crystal	space group	case	experimental value	functional	result
trigonal Be2MgP2	P-3m1	temperature: 300	-	Boltzmann equation in r²SCAN	r²SCAN-calculated mean κph at 300 K 13.6 W/m·K; minimum principal component of κph(300 K) from the BTE at the r²SCAN level 11.04 W/m·K; ratio of largest to smallest principal lattice thermal conductivity at 300 K from the phonon Boltzmann equation at the r²SCAN level 1.35; mean phonon Γ/ω at 300 K (r2SCAN BTE) 1.07 %; ratio of coherence conductivity κc to total lattice thermal conductivity κL at 300 K (BTE with the r2SCAN functional) 1.32 %
Cs3KRe2N6	Aem2	-	-	r2SCAN	mean atomic volume 23.1 A^3/atom
orthorhombic tin(II) bromide iodide	Pnma	-	-	r2SCAN	calculated density 4.90 g/cm³; ΔE vs. competing phases -3 meV atom⁻¹; atomisation energy per atom 2.63 eV per atom
tetragonal MoNbN	P4/nmm	-	-	r²SCAN, with independent particles	film k at 365 nm 3.02; film n at 365 nm 3.75
tetragonal Zr2CN	I41/amd	-	-	r2SCAN	median-to-maximum ratio of the plasma frequencies along the three principal axes 1; solar absorptance of a flat surface 43 %; light transmittance τv of a layer of thickness 10 nm under daylight illumination 67 %; plasmonic quality factor −ε1/ε2 at 633 nm 0.38; reflectance at 633 nm 38 %; polarization-dependent reflectance difference (633 nm) 8 points
tetragonal Ag4Li	I4/mmm	-	-	r2SCAN	electron-phonon resistivity at 300 K 3.5 micro-ohm cm
Na5Sn2Bi	P4/mmm	-	-	r²SCAN+rVV10	K0 26 GPa
orthorhombic Nb2Ge	Cmce	-	-	r2SCAN	E_form -0.43 eV per atom
tetragonal Hg2GeSe4	I-4	-	-	an optimally tuned hybrid (PBE-based)	tuned amount of Fock exchange in the short range 25.4 %; spread of the WF selected for tuning 3.93 Å²
monoclinic potassium dithioferrate	P21/c	-	KFeS2 (C2/c): volume 24.80 Å³/atom (diffraction)	r2SCAN	mean atomic volume 25.4 A^3/atom
orthorhombic Zn2CsGeP3	Ama2	temperature: 300	-	Boltzmann equation in PET-MAD, on a structure that the potential relaxed and DFT didn't	ratio of coherences' conductivity κC to total lattice thermal conductivity at 300 K (Boltzmann equation, machine-learned force field) 1.93 %; relative contribution of four-phonon processes to the scattering of heat-carrying modes at 300 K, from the Boltzmann transport equation with a machine-learned potential 10.5 %; mean free path above which phonons carry half of the heat at 300 K (Boltzmann transport, machine-learned potential) 153.4 nm; lattice contribution to the a-axis thermal conductivity at 300 K (MLFF + BTE) 6.83 W/m·K; MLIP-BTE κl ∥ b at 300 K 7.70 W/m·K; c-axis lattice thermal conductivity at 300 K from the Boltzmann transport equation with a machine-learned potential 7.95 W/m·K
hexagonal trifluorosulfonium tetrafluoroborate	P63mc	(0001) surface	-	r²SCAN+D3	specific surface energy 0.11 J/m²
rhombohedral Sn4Sr3S5	R-3m	-	-	HSE06	computed direct gap Eg^dir 0.75 eV
orthorhombic Ga4Ca3O9	Cmm2	-	volume 13.39 Å³/atom (diffraction)	r2SCAN	mean atomic volume 13.3 A^3/atom
orthorhombic Ca2GeSe4	Pnma	-	-	Meep, on r²SCAN with the gap of HSE06	wire-grid polarizer extinction ratio at 193 nm 29.5 dB; optical transmission through the wire-grid polarizer (WGP) at 193 nm 27 %
monoclinic ordered BeSiAs0.5P1.5	C2	-	-	r²SCANh, of the electrons alone, at long wavelengths	linear birefringence 0.026; index of refraction (n) 2.921